Calculated properties

* Mg3Cd3S4Se2 in Cm: DFT (PBEsol) harmonic average of the effective mass of holes over crystal directions 0.474 m0
* ScPb2TaO6 in Amm2: HSE06 hybrid DFT calculated E_g^dir 3.896 eV
* As2Te3 in C2/m, +0.8% uniaxial strain along [100]: PBE+D3(BJ) first-shell Te bond distance (max.) 3.130 Å, strain averaged over the two transverse directions -0.124 %
* Ca2HgSb in Fm-3m, +3% (111) biaxial strain: DFT-LDA (remark: doubtful) strain energy per atom 12.21 meV/atom
* SnSi9 in I-4: PET-OMat-S (machine-learned potential) elastic stiffness c44 65.13 GPa, Poisson's ratio (Voigt–Reuss–Hill average) 0.225, empirically predicted hardness H_V 8.119 GPa, aggregate compressional wave velocity V_P 7.289 km/s, shear sound speed (polycrystalline) 4.342 km/s, Debye temperature derived from elastic moduli 513.6 K
* Rh2NiCu2Al5 in C2/m, -1.6% uniaxial strain along [010]: DFT (PBEsol) length of lattice vector a 11.59 Å, lattice parameter b 3.943 Å, c lattice constant 7.013 Å, ρ 6.421 g/cc, mean NN distance 2.447 Å, shortest Rh nearest-neighbour distance 2.495 Å
* Na2Zn2SiSe in P4mm, +3% (001) biaxial strain: DFT (PBEsol) strain energy per atom 8.627 meV/atom, average in-plane stress (tensile positive) 2.315 GPa
* Ca2ScAsO6 in I4/m: DFT (PBEsol) (remark: doubtful) harmonic average of the effective mass of holes over crystal directions 1.991 m0
* PtNi7Ge2Si6 in Pm, +2.4% equibiaxial strain in (010), other strain components zero: DFT (PBEsol) density of electronic states g(E) within roughly 0.4 eV on either side of the Fermi level 0.315 states/eV per atom, strain energy per atom 16.03 meV/atom, average in-plane stress (tensile positive) 8.170 GPa
* NaRb3H4 in Pmmm, +1% uniaxial strain along [010], other dimensions held: DFT-LDA CBM effective mass 0.44 m0
* LaYAl2O6 in P4/mmm: DFT (PBE) (remark: doubtful: it includes the strain energy of another functional's geometry) formation energy from the elements -3.18 eV/atom
* RbFeBr4 in P4/mmm: SevenNet-l3i5 (machine-learned potential) cell volume per atom 33.9 Å3/atom
* GaSi2VO8 in I-4m2: RPBE CBM effective mass 2.69 m0
* Cs2Ge2Cl3I3 in P-4m2: DFT (PBEsol) cell volume per atom 34.7 Å3/atom
* zinc telluride in F-43m, +2.4% equibiaxial strain in (001), other strain components zero: bond-order (force field) (remark: without LO-TO splitting) highest optical phonon frequency at Γ 229 cm⁻¹; vs measured: unstrained ZnTe (F-43m): highest zone-centre phonon 176.8 cm⁻¹ (inelastic neutron scattering at room temperature)
* Na2TaNbO6 in R3: DFT-LDA (remark: doubtful: it includes the strain energy of another functional's geometry) formation energy from the elements -2.89 eV/atom
* ZrTiSiGe in Pmm2: DFT (PBE) density of electronic states g(E) within roughly 0.2 eV on either side of the Fermi level 0.435 states/eV per atom
* AlBN2 in P-6m2: rVV10 (remark: doubtful) harmonic average of the effective mass of holes over crystal directions 1.860 m0
* W2NbVS8 in Pmm2: PBE+D3(BJ) formation energy from the elements -1.00 eV/atom
* B2 AgCd: PBE+D3(BJ) (remark: without LO-TO splitting) highest optical phonon frequency at Γ 141 cm⁻¹
* In3P2As in Pmm2, -1% (001) biaxial strain: DFT (PBEsol) strain energy per atom 1.425 meV/atom, average in-plane stress (tensile positive) -0.865 GPa
* MoSiC2 in P6_3mc, -2% (0001) biaxial strain: PW91 density of electronic states g(E) within roughly 0.2 eV on either side of the Fermi level 0.415 states/eV per atom, strain energy per atom 13.89 meV/atom, average in-plane stress (tensile positive) -9.528 GPa
* GaAlN2 in P3m1: DFT (PBE) calculated E_g 2.66 eV
* SnGeS4, ultrathin sheet, using the SnGeSe4 cell parameters: DFT (PBE) CBM depth below vacuum 5.86 eV